DFT results

DFT (LDA) gives YScO2 (yttrium scandium oxide) (space group No. 166) an average volume per atom of 15.9 A^3/atom.
DFT-PBEsol gives chalcopyrite ZnGeAs2 (+2.4% biaxial strain in the (110) plane) an average volume per atom of 23.1 A^3/atom. Experimentally, unstrained ZnGeAs2 (I-42d) has a volume of 22.40 Å³/atom (diffraction).
DFT (r2SCAN) gives ZnInAlSe2S2 (space group No. 5) an average volume per atom of 24.3 A^3/atom.
DFT (LDA) gives intermetallic Y3ZnIn2Al3 (space group No. 189) an average volume per atom of 20.9 A^3/atom.
DFT-PBEsol predicts that rocksalt BaO (+1.2% biaxial strain in the (001) plane) has an average volume per atom of 21.0 A^3/atom.
MACE-MPA-0 (machine-learned potential) predicts that Sn11C (tin carbide) (space group No. 156) has an average volume per atom of 32.7 A^3/atom.
hybrid DFT (HSE06) predicts that HfIrCu (space group Cmcm) (+1.6% biaxial strain in the (010) plane) has an average volume per atom of 16.4 A^3/atom.
MACE-MPA-0 (machine-learned potential) gives HfWN (hafnium tungsten nitride) (space group No. 157) an average volume per atom of 13.7 A^3/atom.
DFT (LDA) gives Zr4C2SbS (space group No. 187) an average volume per atom of 15.9 A^3/atom.
BEEF-vdW predicts that BeH2 (space group I-42d) (-1.2% uniaxial strain along [100]) has an average volume per atom of 8.6 A^3/atom. In the lab, unstrained BeH2 (Ibam) shows a volume of 8.09 Å³/atom (diffraction).
DFT (LDA) gives CdHe2HfF6 (space group No. 225) an average volume per atom of 14.2 A^3/atom.
DFT (r2SCAN) gives CdZn4SeTe4 (space group No. 160) an average volume per atom of 28.6 A^3/atom.
DFT (r2SCAN) predicts that Cd3In2GaSb3S3 (space group No. 8) has an average volume per atom of 29.3 A^3/atom.
DFT (r2SCAN) gives AlAgSeS (space group No. 156) an average volume per atom of 19.9 A^3/atom.
SCAN+rVV10 gives intermetallic TaW3Mo4 (space group No. 47) an average volume per atom of 15.7 A^3/atom.
optB86b-vdW predicts that intermetallic YHfZr2 (space group No. 65) has an average volume per atom of 23.9 A^3/atom.
DFT (r2SCAN) gives Ba3HfZrTiO9 (space group No. 156) (+2% biaxial strain in the (0001) plane) an average volume per atom of 14.4 A^3/atom.
hybrid DFT (HSE06) gives ordered In0.25Al0.75As (space group No. 156) an average volume per atom of 24.2 A^3/atom.
MS1 gives Sc2BiS (scandium bismuth sulfide) (space group No. 12) an average volume per atom of 22.0 A^3/atom.
DFT (r2SCAN) predicts that TiTa3Zr2N6 (titanium tantalum zirconium nitride) (space group No. 155) has an average volume per atom of 10.9 A^3/atom.
hybrid DFT (HSE06) predicts that Bi2Ti4O11 (bismuth titanium oxide) (space group No. 12) has an average volume per atom of 12.1 A^3/atom. Experimentally, it has a volume of 12.24 Å³/atom (diffraction).
WC predicts that BaPdTe (barium palladium telluride) (space group No. 216) has an average volume per atom of 29.3 A^3/atom.
DFT (r2SCAN) gives ZnIn2SnN4 (zinc indium tin nitride) (space group No. 82) an average volume per atom of 14.5 A^3/atom.
GFN1-xTB (tight binding) gives B2NP (space group No. 31) (at 12 GPa) an average volume per atom of 8.4 A^3/atom.